Simulation summary

FeCo4Cu3 (Pmmm), +1% (100) biaxial strain by r2SCAN meta-GGA -> calculated band gap E_g 0.00 eV
H8TiN2F6 (P-3m1), pressurized to 3 GPa by HSE06+D3 -> mean atomic volume 7.7 Å³/atom; vs measured: H8TiN2F6 (P-3m1) at ambient pressure: volume 8.39 Å³/atom (diffraction)
BaAgPO4 (I-4) by mBJ -> electron band mass 0.69 m0
ordered PbSnS1.5Se0.5 (R-3m) by DFT (PBEsol) -> ΔH_f -0.50 eV/atom